Calculated properties

WMoS4 [P-6m2], -1.2% uniaxial strain along [11-20]
functional: PBE0@PBE
theoretical minimum direct energy gap: 2.850 eV
experimental value: unstrained Mo0.5W0.5S2 (alloy, 2H, P63/mmc): smallest direct gap 1.94 eV (80 K, reflectance spectroscopy)

TiSnS<sub>4</sub> (titanium tin sulfide) [#164], at the lattice parameters of ZrSnS<sub>4</sub>
functional: GW (G0W0@LDA)
theoretical minimum direct energy gap: 1.354 eV